At the EAM (force field) level, cubic AlPtW6 [Pm-3] ((001) in-plane biaxial strain of +0.5%) shows a volume per atom of 16.8 Å³/atom.

At the r2SCAN meta-GGA level, tetragonal ordered Mg0.2Zn0.8O [I-4m2] ([001] axis strained uniaxially by -1.5%) shows a theoretical min. direct gap of 1.568 eV. In the lab, Mg0.2Zn0.8O (alloy, Fm-3m) shows a smallest direct gap of 4.73 eV (film, abstract says band gap).

At the PET-OMat-S (machine-learned potential) level, monoclinic BiGe2SbSe5 [Cm] shows a softest optical mode frequency at q = 0 (negative if unstable) of -67.61 cm^-1.

At the r2SCAN+rVV10 level, tetragonal Co2RhTa [P4/mmm] ((100) in-plane biaxial strain of +1.5%) shows a density of states within about 0.2 eV of the Fermi energy of 0.670 states/eV per atom and an average Fermi velocity of 3.409 10⁵ m/s.

According to WC, tetragonal BiCa2PSr [P4/mmm] (remark: doubtful) has a density of states within about 0.2 eV of the Fermi energy of 0.054 states/eV per atom.

According to rev-vdW-DF2, rhombohedral MoSTe [R3m] (remark: without LO-TO splitting) has a maximum zone-center phonon frequency (no LO-TO splitting) of 399 cm^-1.

According to r2SCAN meta-GGA, monoclinic ordered Hf0.5Zr0.5O2 [P21/c] has an E_f of -3.72 eV atom⁻¹.

At the DFT (PBE) level, LaYO3 [P3m1] (-1.2% biaxial strain in the (0001) plane) shows a softest optical mode frequency at q = 0 (negative if unstable) of 112.6 cm^-1, an ε∞ (isotropic average) of 4.602, a direction-averaged n(0) of 2.145 and a birefringence Δn (ne − no) of -0.057.

According to r2SCAN meta-GGA, monoclinic Al8C3Sn3 [C2/m] (remark: doubtful: it includes the strain energy of another functional's geometry) has an E_f of 0.21 eV atom⁻¹.

At the HSEsol level, rhombohedral CuI4Na3 [R-3m] (P = 0.5 GPa) shows a theoretical min. direct gap of 3.295 eV.

At the DFT (PBEsol) level, hexagonal Pd5Sr [P6/mmm] shows a volume per atom of 18.1 Å³/atom. Experiment gives it a volume of 18.66 Å³/atom (diffraction).

According to DFT (PBEsol), wurtzite aluminium antimonide ((0001) in-plane biaxial strain of -1.5%) has a strain along the (0001) plane normal of 0.770 %.

According to r2SCAN meta-GGA, TaNbN2 [Pmm2] has a density of states within about 0.2 eV of the Fermi energy of 0.048 states/eV per atom.

According to DFT (PBE), orthorhombic Ag4In [Ccce] has an E_f of 0.07 eV atom⁻¹.

According to DFT (PBEsol), tetragonal F2HSc [P4/mmm] has an orientationally averaged effective hole mass (harmonic average) of 0.655 m₀.

At the SevenNet-0 (machine-learned potential) level, tetragonal AgCo2Ni [P4mm] shows a stiffness matrix element C44 of 73.93 GPa, a polycrystalline Poisson's ratio ν (Hill average) of 0.369, a vL (polycrystal) of 4.384 km/s, a speed of sound (shear waves, polycrystal) of 1.996 km/s and a θD from the mean sound velocity of 288.7 K.

According to SevenNet-l3i5 (machine-learned potential), ZnMn3S4 [P-3m1] (at 1.5 GPa) has a volume per atom of 16.6 Å³/atom.

At the DFT (PBE) level, monoclinic ordered HfW0.5Mo0.5N2 [C2/m] shows a density of states within about 0.2 eV of the Fermi energy of 0.252 states/eV per atom.

According to DFT (PBEsol), monoclinic ordered CuGaS1.5Se0.5 [Pc] has an E_f of -0.57 eV atom⁻¹.

According to DFT (PBE), W4SeS7 [Cm] (-2.4% biaxial strain in the (100) plane) (remark: doubtful) has an electron band mass of 0.43 m₀.

According to PBE+D3(BJ), trigonal ordered In0.75Ga0.25Te0.5Se0.5 [P3m1] (remark: without LO-TO splitting) has a maximum zone-center phonon frequency (no LO-TO splitting) of 238 cm^-1.

At the PET-OMat-S (machine-learned potential) level, L21 Co2GeMo shows an E_f of 0.08 eV atom⁻¹.

At the DFT-LDA level, tetragonal CrHfN2W2 [P4mm] shows an a of 3.026 Å, a lattice constant c of 7.505 Å, a ρ of 15.13 g/cm^3 and a mean NN distance of 2.094 Å.

At the DFT-LDA level, rhombohedral YFeO3 (YFO) [R-3c] shows a magnetic moment per atom of 0.20 μB/atom.

According to DFT-LDA, monoclinic N3Ti2Zr [C2/m] (ordered, space group C2/m) has a volume per atom of 9.9 Å³/atom.

According to PBE+D3, beta-Sn [I41/amd] (-2% biaxial strain in the (001) plane) has a density of states within about 0.2 eV of the Fermi energy of 0.444 states/eV per atom and an average Fermi velocity of 12.97 10⁵ m/s.

According to r2SCAN meta-GGA, cubic Co4NbW [F-43m] has a magnetic moment per atom of 1.24 μB/atom.

According to optB88-vdW, cubic indium(III) arsenide [F-43m] has an E − EWZ of -11.40 meV atom⁻¹.

At the SevenNet-0 (machine-learned potential) level, Ni3Ag3Sn2 [Pmm2] (+0.5% biaxial strain in the (010) plane) shows a volume per atom of 16.2 Å³/atom.

According to SCAN, a two-dimensional crystal of ordered In0.5Ga0.5S0.5Se0.5 has an electron affinity (EA) of 4.38 eV.

According to DFT (PBE), orthorhombic BiNbO6Pb2 [Amm2] has an orientationally averaged effective hole mass (harmonic average) of 0.838 m₀.

At the r2SCAN meta-GGA level, Zn4P2S [P4/mmm] shows a density of states within about 0.2 eV of the Fermi energy of 0.256 states/eV per atom.